First-principles data

Q: What does r²SCAN give for olivine-type Cd2GeO4 (temperature: 300)?
A: The lattice thermal conductivity in its best direction at 300 K by the Boltzmann equation in r2SCAN is 4.24 W/(m K), the mean lattice thermal conductivity with one isotope of each element at 300 K by the Boltzmann equation in r2SCAN is 3.55 W/(m K), the share of the heat-carrying phonons' scattering that is by four-phonon collisions at 300 K by the Boltzmann equation in r2SCAN is 8 % and the free path beyond which half of the heat is carried at 300 K by the Boltzmann equation in r2SCAN is 46.7 nm.

Task: estimate the r²SCAN result for hexagonal Au1 La1 O2 (space group P63/mmc).
Answer: static permittivity 13

Task: estimate the r²SCAN result for LuRh3B2 (space group P6/mmm).
Answer: highest vibration at Γ, without the longitudinal shift 606 cm⁻¹, lowest optical vibration 70 cm⁻¹ and frequency of Lu in step with its own copies 74 cm⁻¹

Q: What does r²SCAN give for LiPt2In4 (space group P4/mmm)?
A: The phonon-limited resistivity at 300 K along the best direction is 7.07 μΩ cm, the ratio of the highest to the lowest resistivity by direction is 1.04, the phonon-limited resistivity at 77 K by Ziman's formula in r2SCAN is 1.45 μΩ cm, the rise of the phonon-limited resistivity with temperature at 300 K in r2SCAN is 0.35 % per K, the Drude lifetime of the electrons at 300 K in r2SCAN is 11.9 fs and the plasma energy in r2SCAN is 7.59 eV.

Q: What does HSE06 give for tetragonal Ag1 Cs2 I5 Pd1 (space group P4/mmm)?
A: The theoretical least direct gap is 1.36 eV.

Q: What does r²SCAN give for epsilon-Ti2N?
A: The phonon-limited resistivity at 300 K along the best direction is 13.02 μΩ cm, the ratio of the highest to the lowest resistivity by direction is 2.91, the phonon-limited resistivity at 77 K by Ziman's formula in r2SCAN is 1.48 μΩ cm, the rise of the phonon-limited resistivity with temperature at 300 K in r2SCAN is 0.451 % per K, the Drude lifetime of the electrons at 300 K in r2SCAN is 13.6 fs and the plasma energy in r2SCAN is 3.94 eV.

Q: What does r2SCAN+rVV10 give for monoclinic Na2 Se3 Ti1 (space group C2/c)?
A: The theoretical band gap is 0.9 eV.

Task: estimate the HSE06 result for NaAu(IO3)4 (space group C2).
Answer: theoretical least direct gap 3.75 eV
As measured, NaAu(IO3)4 (P1) has a band gap of 2.6 eV.

Q: What does r²SCAN give for tetragonal In1 O1 (space group I4/mmm)?
A: The net moment is 0.0 μB/atom.

Task: estimate the r2SCAN, from the Fermi surface result for D03 Fe3Ge.
Answer: mean plasma frequency 6.16 eV

Task: estimate the r2SCAN+rVV10 result for tetragonal N2 Sn1 Sr1 (space group I-42d).
Answer: density 5.81 g/cm³ and cohesive energy 4.32 eV/atom

Q: What does r²SCAN give for LiMoSbO6 (space group Pbcn)?
A: The theoretical Kane energy of the transition across the least direct gap is 0.00 eV.

Task: estimate the r2SCAN+rVV10 result for monoclinic Hf1 Si1 Te4 (space group P21/m).
Answer: energy of formation -0.4 eV/atom

Q: What does r²SCAN give for Chevrel-type CdMo6Se8?
A: The share of sunlight that a flat surface absorbs is 60 %, the plasmonic quality −ε1/ε2 at 633 nm is 0.00, the reflectance at 633 nm is 43 %, the transmittance of daylight through a film 10 nm thick is 28 %, the contrast of the reflectance between polarisations at 633 nm is 1 points and the ratio of the second-greatest to the greatest of the three principal plasma energies is 0.97.

Task: estimate the r²SCAN result for hexagonal perovskite Ba5Nb4O15.
Answer: energy of formation -3.2 eV/atom

Q: What does linear response in PBEsol, with spin-orbit coupling give for cubic In1 Pb3 (space group Pm-3m)?
A: The electron-phonon coupling λ, with spin-orbit coupling is 2.01.